Computed values

HSE06 run on hexagonal BeNaSb (P6_3/mmc) finished: computed min. direct gap = 2.13 eV
HSE06 run on triclinic ZnMoO4 (zinc molybdate) (P-1) finished: computed min. direct gap = 5.17 eV, computed band gap in the presence of spin-orbit coupling = 5.10 eV; vs expt.: optical gap 3.96 eV (roughly, as the cut-off of a 2 mm thickness, at an unstated temperature, by optical transmission, on a single crystal)
HSEsol run on hexagonal AlCOSc (P6_3mc) finished: computed min. direct gap = 3.44 eV, mass density = 3.66 g cm⁻³, energy above the convex hull of competing phases = -32 meV atom⁻¹
r²SCANh run on monoclinic NiO4Te (P2_1/c) finished: computed min. direct gap = 2.34 eV, mass density = 6.38 g cm⁻³, energy above the convex hull of competing phases = -56 meV atom⁻¹
HSE06 run on Cd4Te3Se (Pmm2) finished: computed min. direct gap = 1.39 eV, computed band gap in the presence of spin-orbit coupling = 1.15 eV
r²SCAN+U run on tetragonal GeNiO6Te (P4_2nm) finished: computed min. direct gap = 1.77 eV
HSE06 run on Mg3TeO6 (R-3) finished: computed min. direct gap = 5.34 eV, computed band gap in the presence of spin-orbit coupling = 5.11 eV
HSE06 run on 2H-tungsten diselenide finished: computed min. direct gap = 1.94 eV; vs expt.: smallest direct gap 1.69 eV (as the energy of the A exciton, extrapolated to 0 K, by reflectance contrast spectroscopy, on a flake 20 nm thick)
HSE06 run on BaCu2O2 (I41/amd) finished: computed min. direct gap = 2.58 eV
r²SCAN+rVV10 run on Ca3PI3 (I4132) finished: computed min. direct gap = 2.38 eV
r²SCAN+rVV10 run on orthorhombic MgGeN2 (Pna21) finished: computed min. direct gap = 3.34 eV; vs expt.: MgGeN2 (Pna21): band gap 4.28 eV (film, optical transmittance)
HSE06 run on tetragonal Cd4SSeTe2 (I-4) finished: computed min. direct gap = 1.50 eV, computed band gap in the presence of spin-orbit coupling = 1.32 eV
HSE06 run on pyrochlore lanthanum zirconate finished: computed min. direct gap = 5.60 eV
HSE06 run on Mg2ZnO3 (P-3m1) finished: computed min. direct gap = 5.11 eV
HSE06 run on orthorhombic Ag2GeO3 (silver metagermanate) (P2_12_12_1) finished: computed min. direct gap = 1.31 eV
HSE06 run on In2GeSe (I-42d) finished: computed min. direct gap = 0.49 eV, computed band gap in the presence of spin-orbit coupling = 0.39 eV
HSE06 run on tetragonal CaC4O4 (calcium squarate) (I4_1/amd) finished: computed min. direct gap = 5.47 eV
HSE06 run on rhombohedral CaGa2O7Sb2 (R32) finished: computed min. direct gap = 4.53 eV, computed band gap in the presence of spin-orbit coupling = 4.25 eV
HSE06 run on wurtzite-derived N3PZn2 finished: computed min. direct gap = 4.97 eV
HSE06 run on tetragonal AsBaFZn (P4/nmm) finished: computed min. direct gap = 1.01 eV, computed band gap in the presence of spin-orbit coupling = 0.90 eV
HSE06 run on Sr3Ga2O6 (I4/mmm) finished: computed min. direct gap = 3.57 eV, computed band gap in the presence of spin-orbit coupling = 2.85 eV
HSE06 run on ZnInAsTe (R3m) finished: computed min. direct gap = 0.94 eV
r²SCAN+rVV10 run on orthorhombic Ba3P2 (barium phosphide) (Pnma), NSP calculation finished: computed min. direct gap = 0.78 eV
HSE06 run on orthorhombic BaGe2 (barium digermanide) (Pnma) finished: computed min. direct gap = 1.07 eV, computed band gap in the presence of spin-orbit coupling = 0.93 eV; vs expt.: band gap 1.0 eV (orthorhombic)